ordered Mg0.5Hg0.5O (R-3m, #166) (P = 12 GPa) was studied in DFT (LDA), where its calculated lowest direct band-gap energy E_dir equals 2.107 eV.
BeCdZn2Te4 (Cm, #8) was studied in hybrid DFT (HSE06), where its calculated lowest direct band-gap energy E_dir equals 2.271 eV.
AlSnO3 (P-31m, #162) (constrained to the AlGeO3 lattice) was studied in DSH+SOC, where its calculated lowest direct band-gap energy E_dir equals 5.652 eV.
Within M06-HF, Cd6S5Se (C222, #21) is found to have a calculated lowest direct band-gap energy E_dir of 6.567 eV.
Within r2SCAN0, Ge2STe (Cm) (+1% biaxial strain in the (001) plane) is found to have a calculated lowest direct band-gap energy E_dir of 1.483 eV.
Ge4SF6 (R3, #146) (P = 4.5 GPa) was studied in r2SCAN+rVV10, where its calculated lowest direct band-gap energy E_dir equals 3.228 eV.
LiNaO (P4/nmm, #129) was studied in hybrid DFT (HSE06), where its calculated lowest direct band-gap energy E_dir equals 3.584 eV.
indium niobate (I-4m2, #119) was studied in LDA (VWN), where its calculated lowest direct band-gap energy E_dir equals 2.440 eV.
Mo2S2SeTe (Cm) (-1% biaxial strain in the (100) plane) was studied in HSEsol, where its calculated lowest direct band-gap energy E_dir equals 1.748 eV.
LiSrP (P63/mmc) was studied in DFT (LDA), where its calculated lowest direct band-gap energy E_dir equals 1.307 eV.
ordered Sc0.5Al0.5N (P3m1, #156) (P = 7.5 GPa) was studied in PBE0, where its calculated lowest direct band-gap energy E_dir equals 5.284 eV.
HgSb2Se2Cl2 (C2/m, #12) (biaxially strained by +2.4% in the (001) plane) was studied in evGW@r2SCAN, where its calculated lowest direct band-gap energy E_dir equals 2.061 eV.
SnGe5S2Te4 (Cm, #8) was studied in hybrid DFT (HSE06), where its calculated lowest direct band-gap energy E_dir equals 0.791 eV and its directionally averaged hole effective mass (harmonic mean) equals 0.197 m₀.
RbScCdF6 (P312) was studied in r2SCANh, where its calculated lowest direct band-gap energy E_dir equals 7.025 eV.
Within HSE12s+SOC, CsK2Tl2H5 (C2/m, #12) is found to have a calculated lowest direct band-gap energy E_dir of 1.221 eV.
Within DD-r2SCANH, ordered Cd0.25Zn0.75S (P-43m, #215) is found to have a calculated lowest direct band-gap energy E_dir of 3.483 eV. As measured, Cd0.25Zn0.75S (alloy, P63mc) has a band gap of 3.2 eV (film, optical absorption).
Within hybrid DFT (HSE06), IrSbAs (P21/c, #14) is found to have a calculated lowest direct band-gap energy E_dir of 1.338 eV.
AgCu2PS4 (Pmn21, #31) (+1.6% (001) biaxial strain, out-of-plane dimension fixed) was studied in hybrid DFT (HSE06), where its calculated lowest direct band-gap energy E_dir equals 2.471 eV.
ordered NaLi2P0.5Sb0.5 (Pmm2, #25) was studied in QSGW, where its calculated lowest direct band-gap energy E_dir equals 1.805 eV.
Within r2SCAN+SOC, AgInSTe (I212121, #24) is found to have a calculated lowest direct band-gap energy E_dir of 0.584 eV.
NaAcPb2Se4 (I4/mmm, #139) was studied in hybrid DFT (HSE06), where its calculated lowest direct band-gap energy E_dir equals 1.328 eV.
Al4As3Sb (Pmm2) (+1% biaxial strain in the (001) plane, other dimensions held) was studied in DFT (LDA), where its calculated lowest direct band-gap energy E_dir equals 0.793 eV.
Na3BiS4 (I-42m, #121) was studied in DFT (r2SCAN), where its calculated lowest direct band-gap energy E_dir equals 1.675 eV.
Within hybrid DFT (HSE06), In2AlSb3 (C2221) is found to have a calculated lowest direct band-gap energy E_dir of 0.899 eV.
Within MN12-SX, NaPN2 (Fd-3m) is found to have a calculated lowest direct band-gap energy E_dir of 1.269 eV.
Within hybrid DFT (HSE06), Ti3Si5C8 (P3m1, #156) is found to have a calculated lowest direct band-gap energy E_dir of 1.388 eV.
MgZn2S3 (I-4m2, #119) ([001], [110] shear strain component = +1.5%) was studied in hybrid DFT (HSE06), where its calculated lowest direct band-gap energy E_dir equals 3.642 eV.
Cs2SrZnBr6 (Fm-3m, #225) was studied in hybrid DFT (HSE06), where its calculated lowest direct band-gap energy E_dir equals 4.134 eV.
Within hybrid DFT (HSE06), KInTe2 (I-4m2, #119) is found to have a calculated lowest direct band-gap energy E_dir of 1.577 eV.
Within r2SCAN+SOC, ordered RbMg0.5Cd0.5F3 (Fm-3m, #225) (biaxially strained by +2.25% in the (001) plane) is found to have a calculated lowest direct band-gap energy E_dir of 5.856 eV.
Within r2SCAN+D3(BJ)-ATM, ordered ZnGePSb0.5As0.5 (P1, #1) (biaxially strained by +1.6% in the (001) plane) is found to have a calculated lowest direct band-gap energy E_dir of 0.697 eV.
Sc4InGaN6 (C2/m) was studied in hybrid DFT (HSE06), where its calculated lowest direct band-gap energy E_dir equals 2.679 eV.